Computed values

## cubic BaZrO3 [Pm-3m]
DFT (PBEsol) results
volume per atom: 14.6 Å3/atom
expt.: volume = 14.73 Å³/atom (diffraction)

## SnSi5C6 [P3m1], substitutional N impurity at the C site (N_C) (site 6 of 6), site fraction 1/24
GFN1-xTB (tight binding) results
calculated largest gap near E_F: 1.386 eV
calculated occupied-unoccupied gap: 0.000 eV

## LiTi2O4 [Imm2]
DFT (PBEsol) results
volume per atom: 9.8 Å3/atom
expt.: LiTi2O4 (Fd-3m): volume = 10.55 Å³/atom (diffraction)

## PdPt5Ge3 [Amm2], (010) face, 17.6 Å thin film
DFT-LDA results
calculated VBM–CBM gap: 0.00 eV

## InGaSe2 [P63mc], sheet, 3 layers
PBE+D3(BJ) results
remark: doubtful
E_vac − E_VBM: 5.68 eV

## double perovskite Cs2AgInF6 [Fm-3m], (110) face, 9.6 Å thin film
DFT-LDA results
electron affinity (EA): 4.42 eV

## PdGa5 [I4/mcm], neutral Pd vacancy, 24-atom cell, Pd-rich
PET-OMAD-S (machine-learned potential) results
formation energy E_f: 1.94 eV

## NaNbO3 [R3c], (11-20) surface, 8.1 Å film
DFT (PBE) results
calculated minimum vertical band gap: 2.958 eV
expt.: bulk NaNbO3 (Pbcm): smallest direct gap = 4.45 eV (295 K, spectroscopic ellipsometry)

## NaLiPt4 [F-43m]
optB86b-vdW results
remark: doubtful
electronic density of states near the Fermi level (within about 0.4 eV): 0.409 states/eV per atom

## Sr4MgZnN4 [Cmmm], (100) surface, 5.4 Å film
HSE06@PBE results
calculated VBM–CBM gap: 1.15 eV

## CoNi3Al4 [Im-3m], Sn substituting for Al, 1 in 16
optB88-vdW results
electronic density of states near the Fermi level (within about 0.4 eV): 0.556 states/eV per atom
total spin moment per cell: 0.042 μ_B
highest spin magnetic moment among all atomic sites: 0.009 μ_B

## ordered Mg0.5Zn0.5O [R-3m], (11-20) face, 4.5 Å thin film
r2SCAN+D3(BJ)-ATM results
E_vac − E_VBM: 4.54 eV